DFT results

DFT-PBEsol run on double perovskite Cs₂NaInCl₆, +1.6% (001) biaxial strain (remark: without LO-TO splitting) finished: top optical phonon = 279 cm⁻¹ [measured: unstrained Cs2NaInCl6 (Fm-3m): highest zone-centre phonon = 294.6 cm⁻¹ (single crystal, Raman spectroscopy)]
AM05 run on cubic BN (remark: without LO-TO splitting) finished: top optical phonon = 1052 cm⁻¹ [measured: highest zone-centre phonon = 1054 cm⁻¹]
GFN1-xTB (tight binding) run on CaF2-type NiSi₂, +1.5% (001) biaxial strain (remark: without LO-TO splitting) finished: top optical phonon = 228 cm⁻¹
DFT-PBEsol run on PbSn₂SSe₂ (P3̄m1), -2.4% (112̄0) biaxial strain (remark: without LO-TO splitting) finished: top optical phonon = 210 cm⁻¹
DFT-PBE run on 211 MAX phase Nb₂AlC (remark: without LO-TO splitting) finished: top optical phonon = 632 cm⁻¹
DFT-PBE run on ordered In₀.₅Al₀.₅As₀.₅Sb₀.₅ (Pmm2), in the InAlPSb lattice (remark: without LO-TO splitting) finished: top optical phonon = 337 cm⁻¹
DFT-PBE run on rutile-type ZrO₂, -1.2% (100) biaxial strain (remark: without LO-TO splitting) finished: top optical phonon = 756 cm⁻¹ [measured: unstrained ZrO2 (monoclinic, P21/c): highest zone-centre phonon = 753 cm⁻¹ (powder, Raman spectroscopy)]
DFT-PBE run on WS₂, atomically thin sheet, in-plane ε_xx = ε_yy = +1% (remark: without LO-TO splitting) finished: top optical phonon = 421 cm⁻¹
DFT-PBE run on GeSi2 (I-4m2) (remark: without LO-TO splitting) finished: top optical phonon = 468 cm⁻¹
MACE-MPA-0 (machine-learned potential) run on Al₂PN (P4̄m2) (remark: without LO-TO splitting) finished: top optical phonon = 532 cm⁻¹
revPBE run on SrTiO₃ (P4mm) (remark: without LO-TO splitting) finished: top optical phonon = 563 cm⁻¹ [measured: SrTiO3 (cubic perovskite, Pm-3m): highest zone-centre phonon = 544 cm⁻¹ (single crystal, 300 K, infrared ellipsometry)]
SevenNet-0 (machine-learned potential) run on Ag₄HfSe₂S₂ (P4̄2₁m) (remark: without LO-TO splitting) finished: top optical phonon = 340 cm⁻¹
PET-MAD-S 1.6+D3(BJ) (machine-learned potential) run on Cs2SnI6 (Fm-3m) (remark: without LO-TO splitting) finished: top optical phonon = 161 cm⁻¹
PET-OMAD-S (machine-learned potential) run on ordered Zn₀.₅Hg₀.₅Te (R3m), +2% (0001) biaxial strain (remark: without LO-TO splitting) finished: top optical phonon = 173 cm⁻¹
DFT-PBE run on 2H-AlP (remark: without LO-TO splitting) finished: top optical phonon = 431 cm⁻¹
DFT-PBE run on B2 RbI, -1% (001) biaxial strain (remark: without LO-TO splitting) finished: top optical phonon = 53 cm⁻¹ [measured: RbI (Fm-3m): highest zone-centre phonon = 76 cm⁻¹ (film, far-infrared transmission)]
DFT-PBE run on Na₂CO₃ (C2/m), under biaxial strain of +1.5% in the (001) plane, other dimensions fixed (remark: without LO-TO splitting) finished: top optical phonon = 1389 cm⁻¹ [measured: Na2CO3 (C2/m): highest zone-centre phonon = 1425 cm⁻¹ (film, 80 K, infrared absorption)]
SevenNet-0+D3(BJ) (machine-learned potential) run on K₂PbGeO₄ (C2) (remark: without LO-TO splitting) finished: top optical phonon = 666 cm⁻¹
DFT-PBE run on Cu₂PF (P4̄m2) (remark: without LO-TO splitting) finished: top optical phonon = 396 cm⁻¹
MACE-MPA-0 (machine-learned potential) run on MgHg₂O₃ (Cmc2₁) (remark: without LO-TO splitting) finished: top optical phonon = 510 cm⁻¹
MACE-MPA-0 (machine-learned potential) run on Ba2SrTi3O9 (Amm2) (remark: without LO-TO splitting) finished: top optical phonon = 782 cm⁻¹
PET-OMAD-S (machine-learned potential) run on ordered Hf₀.₅Zr₀.₅O₂ (P4̄m2), uniaxially strained by -1.5% along [001] (remark: without LO-TO splitting) finished: top optical phonon = 654 cm⁻¹
PET-OMat-S (machine-learned potential) run on TaRu (P4/mmm) (remark: without LO-TO splitting) finished: top optical phonon = 146 cm⁻¹
PBE+D3(BJ) run on ordered In₀.₅Ga₀.₅S₀.₂₅Se₀.₇₅ (P3m1) (remark: without LO-TO splitting) finished: top optical phonon = 291 cm⁻¹
PET-OMat-S (machine-learned potential) run on Fe₄PtNi₂ (R3̄m) (remark: without LO-TO splitting) finished: top optical phonon = 286 cm⁻¹
PET-MAD-S 1.6 (machine-learned potential) run on YSc₂N₃ (P4/mmm) (remark: without LO-TO splitting) finished: top optical phonon = 622 cm⁻¹
SevenNet-0 (machine-learned potential) run on CuSbZr2O6 (P4/mmm) (remark: without LO-TO splitting) finished: top optical phonon = 735 cm⁻¹
DFT (LDA) run on 4H-Ge, +0.75% (0001) biaxial strain (remark: without LO-TO splitting) finished: top optical phonon = 284 cm⁻¹ [measured: unstrained Ge (diamond, Fd-3m): highest zone-centre phonon = 300.7 cm⁻¹ (single crystal, 298 K, Raman scattering)]
MACE-MPA-0 (machine-learned potential) run on AgGaSeTe (P4mm) (remark: without LO-TO splitting) finished: top optical phonon = 112 cm⁻¹
PET-MAD-S 1.6 (machine-learned potential) run on ordered AlAs₀.₅Sb₀.₅ (R3m) (remark: without LO-TO splitting) finished: top optical phonon = 351 cm⁻¹
MACE-MPA-0+D3(BJ) (machine-learned potential) run on LaBiAl₂O₆ (P3̄m1) (remark: without LO-TO splitting) finished: top optical phonon = 821 cm⁻¹
MACE-MPA-0 (machine-learned potential) run on LiAgTa₂O₆ (R3) (remark: without LO-TO splitting) finished: top optical phonon = 890 cm⁻¹